DFT results

[SevenNet-0 (machine-learned potential)] B2 rhodium aluminide (remark: without LO-TO splitting): highest phonon wavenumber at q = 0 (without LO–TO splitting) = 235 1/cm
[SevenNet-l3i5 (machine-learned potential)] ZnCdMg₂O₄ [#6] (remark: without LO-TO splitting): highest phonon wavenumber at q = 0 (without LO–TO splitting) = 566 1/cm
[GGA-PBEsol] SnGaScMgN₄ [#6], +3.6% biaxial strain parallel to (100), zero out-of-plane strain (remark: without LO-TO splitting): highest phonon wavenumber at q = 0 (without LO–TO splitting) = 635 1/cm
[GFN1-xTB (tight binding)] silicon carbide [#194], at a pressure of 4 GPa (remark: without LO-TO splitting): highest phonon wavenumber at q = 0 (without LO–TO splitting) = 916 1/cm [experiment: SiC (3-layer polytype, F-43m) at ambient pressure: highest zone-centre phonon = 795 cm⁻¹ (Raman)]
[GGA-PBEsol] CdPbSeTe [#160], ε_[0001] = +0.8%, uniaxial (remark: without LO-TO splitting): highest phonon wavenumber at q = 0 (without LO–TO splitting) = 131 1/cm
[MACE-MPA-0+D3(BJ) (machine-learned potential)] InAl2As2Sb [Cm] (remark: without LO-TO splitting): highest phonon wavenumber at q = 0 (without LO–TO splitting) = 351 1/cm
[rigid-ion Morse (force field)] TiZrCa₂O₆ [#25] (remark: doubtful: it relaxed to a cell whose proportions differ from the given one's by over 8%; without LO-TO splitting): highest phonon wavenumber at q = 0 (without LO–TO splitting) = 1041 1/cm
[GGA-PBEsol] NiBe [#221] (remark: without LO-TO splitting): highest phonon wavenumber at q = 0 (without LO–TO splitting) = 501 1/cm
[PET-OMat-S (machine-learned potential)] AlTlPAs [#25] (remark: without LO-TO splitting): highest phonon wavenumber at q = 0 (without LO–TO splitting) = 385 1/cm
[r²SCAN] zirconium nitride [#194], under biaxial strain of -1.5% in the (112̄0) plane (remark: without LO-TO splitting): highest phonon wavenumber at q = 0 (without LO–TO splitting) = 656 1/cm
[GGA-PBE] Sn₃HfO₈ [#12], in the unit cell of HfTi₃O₈ (remark: without LO-TO splitting): highest phonon wavenumber at q = 0 (without LO–TO splitting) = 834 1/cm
[PET-OMat-S (machine-learned potential)] Zn₂Mg₂STe₃ [#25] (remark: without LO-TO splitting): highest phonon wavenumber at q = 0 (without LO–TO splitting) = 326 1/cm
[EAM (force field)] CuAgCo [#44] (remark: without LO-TO splitting): highest phonon wavenumber at q = 0 (without LO–TO splitting) = 225 1/cm
[GGA-PBEsol] GaBePt₂ [#225] (remark: without LO-TO splitting): highest phonon wavenumber at q = 0 (without LO–TO splitting) = 283 1/cm
[r²SCAN] Pb2ZrTiO6 [Cm] (remark: without LO-TO splitting): highest phonon wavenumber at q = 0 (without LO–TO splitting) = 718 1/cm
[GGA-PBEsol] hcp nickel, ε_[11̄00] = +1.6%, uniaxial (remark: without LO-TO splitting): highest phonon wavenumber at q = 0 (without LO–TO splitting) = 305 1/cm
[LDA] CuNaS [#129] (remark: without LO-TO splitting): highest phonon wavenumber at q = 0 (without LO–TO splitting) = 282 1/cm
[MACE-MPA-0 (machine-learned potential)] Ni₂PtZrSi₄ [#6] (remark: without LO-TO splitting): highest phonon wavenumber at q = 0 (without LO–TO splitting) = 388 1/cm
[PET-MAD-S 1.6+D3(BJ) (machine-learned potential)] ordered In₀.₂₅Ga₀.₇₅S [#156] (remark: without LO-TO splitting): highest phonon wavenumber at q = 0 (without LO–TO splitting) = 352 1/cm
[GGA-PBE] InAu [#123], uniaxial strain ∥ [001]: +3%, transverse dimensions constant (remark: without LO-TO splitting): highest phonon wavenumber at q = 0 (without LO–TO splitting) = 74 1/cm
[GGA-PBE] Hg2ZnTe3 [C2], +1% uniaxial strain along [100] (remark: without LO-TO splitting): highest phonon wavenumber at q = 0 (without LO–TO splitting) = 182 1/cm
[SevenNet-0 (machine-learned potential)] TiBa₃O₅ [#140] (remark: without LO-TO splitting): highest phonon wavenumber at q = 0 (without LO–TO splitting) = 732 1/cm
[PBE+D3(BJ)] Bi₃Te₂Se [#164] (remark: without LO-TO splitting): highest phonon wavenumber at q = 0 (without LO–TO splitting) = 153 1/cm
[GGA-PBEsol] InLi [#221] (remark: without LO-TO splitting): highest phonon wavenumber at q = 0 (without LO–TO splitting) = 307 1/cm
[vdW-DF-C09] 1T-titanium diselenide, at a pressure of 1 GPa (remark: without LO-TO splitting): highest phonon wavenumber at q = 0 (without LO–TO splitting) = 314 1/cm
[GGA-PBE] W₂Ta [#69], +2.4% biaxial strain parallel to (001), zero out-of-plane strain (remark: without LO-TO splitting): highest phonon wavenumber at q = 0 (without LO–TO splitting) = 175 1/cm
[SevenNet-l3i5 (machine-learned potential)] PdCeSrO₄ [#107] (remark: without LO-TO splitting): highest phonon wavenumber at q = 0 (without LO–TO splitting) = 645 1/cm
[EAM (force field)] PtPd [#123], in the unit cell of PdNi (remark: without LO-TO splitting): highest phonon wavenumber at q = 0 (without LO–TO splitting) = 243 1/cm
[LDA] HgLiP [#216], +3% biaxial strain parallel to (111), zero out-of-plane strain (remark: without LO-TO splitting): highest phonon wavenumber at q = 0 (without LO–TO splitting) = 254 1/cm
[PET-OMat-S (machine-learned potential)] Pt2PdIrSi4 [Pm] (remark: without LO-TO splitting): highest phonon wavenumber at q = 0 (without LO–TO splitting) = 415 1/cm
[AM05] B₂PN, free-standing 2D crystal, under an in-plane biaxial strain of -3% (remark: without LO-TO splitting): highest phonon wavenumber at q = 0 (without LO–TO splitting) = 1416 1/cm
[GGA-PBEsol] cesium hexafluorostannate [#225] (remark: without LO-TO splitting): highest phonon wavenumber at q = 0 (without LO–TO splitting) = 539 1/cm